Simulation summary

We ran HSE06+D3(BJ) on In2Ga4SeS5 (space group Cm) and found that its calculated Eg is 1.98 eV. We ran HISS on AmBi (space group R-3m) and found that its calculated Eg is 0.00 eV. We ran DFT-LDA on NbMoN2 (space group P-3m1) and found that its calculated Eg is 0.00 eV. We ran r²SCAN on In4ZrTe4 (space group P-1) and found that its calculated Eg is 0.17 eV. We ran HISS on Cr3Si-type V3Ge and found that its calculated Eg is 0.00 eV. Measurements on it find a band gap of 0 eV (a metal, no gap). We ran HSE06+D3(BJ) on TiSnSSe3 (space group Cm) (+1% (100) biaxial strain) and found that its calculated Eg is 0.00 eV. We ran r²SCAN on ordered SnS1.5Se0.5 (space group Fmm2) (external pressure of 12 GPa) and found that its calculated Eg is 0.00 eV. We ran HSE on Pb5Se2I6 (space group C2/m) and found that its calculated Eg is 2.21 eV. We ran HSE on CaLaAuSSe2 (space group Cmcm) (external pressure of 4 GPa) and found that its calculated Eg is 1.97 eV. We ran GAM on Co2NiPd (space group P4/nmm) and found that its calculated Eg is 0.00 eV. We ran M08-SO on HgCdSTe (space group R3m) (+2% (0001) biaxial strain) and found that its calculated Eg is 1.64 eV. We ran HSE on Nb8Co4SnSb3 (space group Cm) and found that its calculated Eg is 0.00 eV. We ran HSE on CrSn2O6 (space group P42/mnm) (uniaxial strain ε = -2.4% along [110]) and found that its calculated Eg is 2.21 eV. We ran HSE on TlI-type SnS and found that its calculated Eg is 0.56 eV. When SnS (Pnma) is measured, the band gap is 1.01 eV (powder, diffuse reflectance spectroscopy). We ran GGA-PBEsol on Fe6Co2Pt3Ni (space group Amm2) (+0.75% biaxial strain in the (100) plane) and found that its calculated Eg is 0.00 eV. We ran DFT-LDA on Sc2In2As3F3 (space group C2) (keeping the Sc2In2P3F3 lattice) and found that its calculated Eg is 0.00 eV.